Simulation summary

1. GaBP<sub>2</sub> in R3m, neutral antisite gallium on the boron sublattice, relative to the pure elements, supercell of 28 atoms: DFT-PBEsol defect formation enthalpy ΔH<sub>f</sub> -0.77 eV
2. B20 manganese monosilicide, (001) face, slab thickness = 6.7 Å: DFT (LDA) total magnetic moment per atom 0.80 Bohr magnetons per atom
3. KO<sub>3</sub>Br in R3m, potassium-site sodium, 1/7 substitution: DFT-r2SCAN lattice parameter a 5.906 Å, lattice constant c 8.280 Å, mean distance between the dopant and its 9 nearest neighbours 2.879 Å, volumetric strain based on volume per atom -0.580 %
4. CdHgS2 in Pmn21, (100) surface, 8.5 Å film: DFT-r2SCAN surface energy 0.30 J/m²
5. SnGeSiN<sub>4</sub> in P2<sub>1</sub>/m: PBE+D3(BJ) (remark: doubtful: it includes the strain energy of another functional's geometry) formation energy -0.29 eV per atom
6. Sr<sub>2</sub>ZrTiO<sub>6</sub> (strontium zirconium titanium oxide) in I4/m: DFT-r2SCAN (remark: doubtful: the cell and its end members may not have kept one structure) mixing enthalpy with respect to I4/mcm SrTiO<sub>3</sub> and I4/mcm SrZrO<sub>3</sub> 8.894 meV per atom
7. TiGeSi in C2/c, (001) surface, 6.5 Å film: DFT-PBE surface energy 1.69 J/m²
8. MgZnGeO<sub>4</sub> in I2<sub>1</sub>2<sub>1</sub>2<sub>1</sub>, neutral germanium vacancy, 28-atom host supercell: DFT-PBEsol net spin magnetization integrated over the cell 4 Bohr magnetons, maximum site-projected spin moment 0.706 Bohr magnetons
9. KYS<sub>2</sub> (potassium yttrium sulfide) in R-3m, (11-20) face, slab thickness = 4.1 Å: DFT-r2SCAN surface energy 0.59 J/m²
10. La<sub>2</sub>MgIn<sub>9</sub> intermetallic in P-3m1, neutral lanthanum self-interstitial, 36-atom host supercell: r2SCAN+D3(BJ)-ATM electronic density of states near the Fermi level (within about 0.4 eV) 0.482 states/eV per atom
11. sodium bismuth titanate (NaBiTi<sub>2</sub>O<sub>6</sub>) in C2/m, oxygen-site nitrogen (3-fold site), 1/18 substitution: DFT-PBE lattice parameter a 10.85 Å, lattice parameter b 5.465 Å, lattice constant c 5.681 Å, mean distance between the dopant and its 2 nearest neighbours 2.001 Å, volumetric strain based on volume per atom -0.856 %
12. SnSi<sub>4</sub>Ge<sub>5</sub> in Cm, neutral antisite tin on the germanium sublattice (site 4 of 5), 30-atom host supercell: HSE06@PBE calculated largest spacing between adjacent energy levels near the Fermi level 0.849 eV, calculated energy gap between occupied and unoccupied states 0.849 eV
13. K<sub>2</sub>Na<sub>2</sub>Pb<sub>2</sub>P<sub>3</sub>N in Fmm2: DFT-PBEsol (remark: doubtful: it includes the strain energy of another functional's geometry) formation energy 0.11 eV per atom
14. HfZr2TiO8 in C222, V substituting for Zr, 25% V: DFT-HSE06 calculated energy gap between occupied and unoccupied states 3.146 eV, net spin magnetization integrated over the cell 1 Bohr magnetons, maximum site-projected spin moment 0.982 Bohr magnetons
15. Ta2VC3 in I4/mmm: DFT-PBEsol bulk modulus B 328 GPa
16. NbMnB2 in Amm2, (010) surface, 6.4 Å film: DFT-PBE WF 4.40 eV
17. CsCl-type cesium hydride, (110) face, slab thickness = 5.4 Å: DFT-PBEsol (remark: doubtful: it includes the strain energy of another functional's geometry) surface energy 0.17 J/m²
18. titanium monosilicide (TiSi) in Cmmm: DFT-PBEsol lattice parameter a 3.615 Å, lattice parameter b 4.126 Å, lattice constant c 3.785 Å, D<sub>calc</sub> 4.468 g/cm^3, mean nearest-neighbour distance 2.617 Å, smallest interatomic separation 2.617 Å [experimental value: TiSi (Pnma): density = 4.21 g/cm³ (X-ray)]
19. W2Ta in P-3m1, (10-10) surface, 11.8 Å film: WC WF 4.37 eV
20. PtS2 in P-3m1, sheet, 1 layer: DFT-HSE06 calculated electronic band gap 2.72 eV [experimental value: PtS2 (1T layered, P-3m1): band gap = 1.03 eV (few layers, film, 3.8 nm, 77 K, STS)]
21. RuAg2 in Fm-3m, (111) surface, 14.4 Å film: DFT-PBEsol total magnetic moment per atom 0.66 Bohr magnetons per atom
22. indium monosulfide (InS) in P6<sub>3</sub>/mmc, 2D sheet, layer count 4: vdW-DF-C09 cleavage energy E<sub>cl</sub> 0.39 J/m²
23. ScZnInO4 in R3m: MACE-MPA-0 (machine-learned potential) lowest optical phonon frequency at Γ (imaginary shown as negative) 77.65 cm^-1
24. CoZn intermetallic in P-6m2, (11-20) face, slab thickness = 7.7 Å: DFT-PBEsol WF 4.36 eV
25. ThGeTe in I4/mmm, (100) face, slab thickness = 8.3 Å: DFT-r2SCAN mean nearest-neighbour distance 2.946 Å, slab thickness between the outermost nuclei 7.222 Å, smallest interatomic separation 2.596 Å
26. Al<sub>2</sub>PAs in P3m1, (11-20) face, slab thickness = 11.9 Å: HSEsol calculated min. direct gap 2.317 eV
27. HfZrTi2N4 in Pmmm, neutral Hf-on-Zr antisite, 32-atom cell: DFT-r2SCAN electronic density of states near the Fermi level (within about 0.4 eV) 0.401 states/eV per atom
28. tetragonal FeCoTe₂ in P4̄m2, ultrathin sheet, 3-layer slab: DFT (LDA) (remark: doubtful) cleavage energy E<sub>cl</sub> 0.51 J/m²
29. ZrSn3Si4S2O14 in Pm: SCAN (remark: doubtful: it includes the strain energy of another functional's geometry) formation energy -2.28 eV per atom
30. HfNiSi in F-43m: PET-OMat-S (machine-learned potential) longitudinal acoustic velocity (polycrystalline average) 5.576 km s⁻¹, polycrystalline shear wave velocity 3.205 km s⁻¹, θ<sub>D</sub>^el 420.6 K
31. rock-salt BaSe in Fm-3m, (001) surface, 10.0 Å film: PBE0@PBE ionization energy 5.22 eV [experimental value: BaSe (cubic, Fm-3m): ionisation energy = 4.7 eV (298 K, photoelectric threshold)]
32. NaBeAs (sodium beryllium arsenide) in P6<sub>3</sub>/mmc, (11-20) face, slab thickness = 9.6 Å: DFT-PBE surface energy 0.99 J/m²